Calculated properties

Calculations on In5P2As3 (Imm2) ((010)-plane biaxial strain: +0.75%) with DFT (LDA) yield a strain energy of 1.138 meV/atom and an avg. in-plane stress (+ = tension) of 0.884 GPa.
With DFT-r2SCAN, we obtain for rocksalt niobium carbide (Fm-3m) a cell volume per atom of 11.4 Å3/atom. In experiments on it, the volume is 11.16 Å³/atom (diffraction).
Calculations on Y2ScInN4 (yttrium scandium indium nitride) (I4/mmm) with DFT-r2SCAN yield a cell volume per atom of 13.5 Å3/atom.
Calculations on a sheet of In2SeS with DFT-PBE yield a conduction-band effective mass of 0.21 m_0.
Calculations on Nb3WO8 (niobium tungsten oxide) (C2/m) (+0.75% axial strain in the [010] direction) with DFT-PBEsol yield a maximum distance from O to its first-shell neighbors of 2.077 angstrom and a mean lateral strain ε_lat of -0.216 %.
With DFT (LDA), we obtain for a free-standing 2D crystal of molybdenum trioxide (+2% equibiaxial in-plane strain) an IP of 8.89 eV.
Calculations on LiMoP2O8 (P2_1/c) with DFT-PBE yield an a-axis lattice constant of 5.072 angstrom, a b-axis lattice constant of 8.325 angstrom, a c of 8.111 angstrom, a crystallographic density Dx of 3.251 g/cc, a mean distance to the closest neighbouring atom of 1.593 angstrom and a conventional unit cell angle β of 119.2 °.
With PBE+D3, we obtain for zincblende gallium phosphide (F-43m) (+1% axial strain in the [110] direction) a cell volume per atom of 20.6 Å3/atom. In the lab, unstrained GaP (F-43m) shows a volume of 20.24 Å³/atom (diffraction).
With PET-OMat-S (machine-learned potential), we obtain for PdNi3Ge2Si2 (Pm) (-3% axial strain in the [100] direction) a strain energy of 3.415 meV/atom and a longitudinal stress in uniaxial tension (+) or compression (−) of -2.533 GPa.
Calculations on InAlN2 (indium aluminum nitride) (I4_1/amd) with PET-OMat-S (machine-learned potential) yield a cell volume per atom of 10.9 Å3/atom.
With DFT-PBEsol, we obtain for NbTiO4 (niobium titanium oxide) (Pc) a Ti-site bond length averaged over the 7 nearest neighbours of 2.060 angstrom.
Calculations on the Fe-Pt-Ni compound Fe4PtNi3 (P4/mmm) (+6.75% shear deformation between [001] and [110]) with DFT-PBEsol yield a mean distance to the closest neighbouring atom of 2.446 angstrom, a shortest Ni nearest-neighbour distance of 2.418 angstrom and a maximum distance from Ni to its first-shell neighbors of 2.655 angstrom.